DFT results

Task: estimate the r²SCAN result for Mo₃WNbHf (space group P4mm).
Answer: volume per atom 17 Å3/atom

Task: estimate the r²SCAN result for MgPd3H (space group Pm-3m).
Answer: room-temperature resistivity 29 μΩ·cm

Task: estimate the a learned potential, harmonic, on a structure that the potential relaxed and DFT didn't result for HgLi₂ (space group P6₂22).
Answer: wavenumber of the lowest-lying q = 0 optical phonon computed with an ML potential (negative for an unstable mode) -33 1/cm, highest Γ-point phonon frequency without LO-TO splitting (machine-learning potential) 364 1/cm, MLIP-predicted frequency of the softest cell-doubling mode (negative for an unstable mode) -23 1/cm, largest imaginary phonon frequency from a machine-learning potential (given as negative, 0 if none) -33 1/cm and highest phonon frequency from a machine-learned interatomic potential 390 1/cm

Q: What does r2SCAN+rVV10 give for Al₂LiSe₃I (space group Cm)?
A: The maximum thickness-extensional electromechanical coupling k_t² is 0.6 %, the maximum longitudinal piezoelectric strain coefficient is 5.4 pC/N, the highest longitudinal piezoelectric stress constant is 0.14 C/m2, the largest g_33 over all crystal orientations is 89.8 mV m/N, the hydrostatic piezoelectric strain constant is 1.9 pC/N and the largest shear component of the piezoelectric tensor d_ij is 13.1 pC/N.

Q: What does optB86b-vdW give for InPS4 (space group Cmcm)?
A: The magnetic moment per atom is 0.0 μB/atom.

Q: What does a learned potential, at 300 K with vibrations, on a structure that the potential relaxed and DFT didn't give for anti-Th3P4-type Y₄Sb₃?
A: The V(300 K) from an ML potential including phonons is 27.24 Å3/atom.
As measured, it has a volume of 26.47 Å³/atom (diffraction).

Task: estimate the r²SCAN result for AgAuS (space group C2/m).
Answer: crystal density 9.02 g/cm3, E_compound − E_competing phases -2 meV atom⁻¹ and cohesive energy of the solid 3.22 eV per atom
Measurements on AgAuS (petrovskaite) find a density of 9.44 g/cm³ (X-ray density).

Q: What does r2SCAN+rVV10 give for α-MoHg₂O₄ (space group C2/c)?
A: The crystal density is 8.35 g/cm3, the E_compound − E_competing phases is -18 meV atom⁻¹ and the cohesive energy of the solid is 4.10 eV per atom.